DFT results

* rhombohedral In3S6Sc (space group R3, #146): r2SCAN+rVV10 V/N 21.8 Å³/atom
* trigonal Ba5Co5O14 (space group P-3m1, #164): r2SCAN V/N 13.6 Å³/atom
* trigonal Te3Zr2 (space group P-31c, #163): r2SCAN V/N 28.9 Å³/atom
* rhombohedral ordered Ga0.2Al0.8Sb (space group R3m, #160): HSE06 V/N 29.3 Å³/atom
* orthorhombic Mg2Pd5Te (space group Pbam, #55): r2SCAN V/N 16.2 Å³/atom
* orthorhombic FeNb8 (space group Fmmm, #69): r2SCAN V/N 17.3 Å³/atom
* orthorhombic Bi2O6W (space group Aea2, #41): r2SCAN V/N 13.9 Å³/atom; vs lab value: Bi2O6W (Pca21): volume 13.55 Å³/atom (diffraction)
* cubic Fe3Ge (space group Pm-3m, #221): r2SCAN V/N 12.3 Å³/atom; vs lab value: Fe3Ge (P63/mmc): volume 12.21 Å³/atom (diffraction)
* Mg4Te3S (space group P-4m2): r2SCAN+rVV10 V/N 30.2 Å³/atom
* cubic Laves phase Al2Tb: r2SCAN V/N 20.2 Å³/atom
* calcite-type AlBO3 (space group R-3c): r2SCAN+rVV10 V/N 7.8 Å³/atom; vs lab value: volume 7.91 Å³/atom (diffraction)
* cubic Ca6HfS8 (space group Fm-3m, #225): r2SCAN V/N 24.1 Å³/atom
* orthorhombic Bi4Ca3 (space group Cmcm, #63): r2SCAN+rVV10 V/N 31.9 Å³/atom
* Sr2SnO4 (space group Imma): r2SCAN V/N 16.9 Å³/atom
* LaPd2Si2 (space group C2/c): r2SCAN V/N 19.3 Å³/atom
* YCu2Ge2 (space group I4/mmm): PBEsol V/N 16.3 Å³/atom
* tetragonal ordered CaSn0.5Si0.5As2 (space group I-4, #82): r2SCAN+rVV10 V/N 26.1 Å³/atom
* tetragonal Mg2SnZr (space group P4/mmm, #123): r2SCAN V/N 21.2 Å³/atom
* monoclinic AsCrNaO5 (space group C2/c, #15): r2SCAN+U V/N 11.4 Å³/atom
* hexagonal HgO (space group P6_3mc, #186): r2SCAN V/N 17.4 Å³/atom; vs lab value: HgO (Imm2): volume 16.13 Å³/atom (diffraction)
* hexagonal Ge4LaRh6 (space group P-6m2, #187): r2SCAN V/N 15.7 Å³/atom
* ScNb2O6 (space group P42/mnm): r2SCAN0 V/N 11.7 Å³/atom
* α-Ga4GeO8 (space group C2/m): r2SCANh V/N 10.8 Å³/atom; vs lab value: volume 10.84 Å³/atom (diffraction)
* BaZnO2 (space group P3121): r2SCAN0 V/N 16.6 Å³/atom; vs lab value: volume 17.00 Å³/atom (diffraction)
* Ag2GaAlO4 (space group P-3m1): r2SCAN V/N 11.5 Å³/atom
* HoNi2B (space group Pnma): r2SCAN+rVV10 V/N 12.4 Å³/atom
* cubic OY3Zr (space group Pm-3m, #221): r2SCAN V/N 23.3 Å³/atom
* cubic Ga3PtSc4 (space group Im-3m, #229): r2SCAN V/N 18.4 Å³/atom
* orthorhombic NbSi2 (space group Cmcm, #63): r2SCAN V/N 15.0 Å³/atom; vs lab value: NbSi2 (P6222): volume 14.60 Å³/atom (diffraction)
* rhombohedral Ba2BiLuO6 (space group R-3, #148): r2SCAN V/N 15.5 Å³/atom
* Hf2CuGa3 (space group Cm): r2SCAN V/N 16.4 Å³/atom
* B2 GaIr: r2SCAN V/N 13.9 Å³/atom; vs lab value: volume 13.55 Å³/atom (diffraction)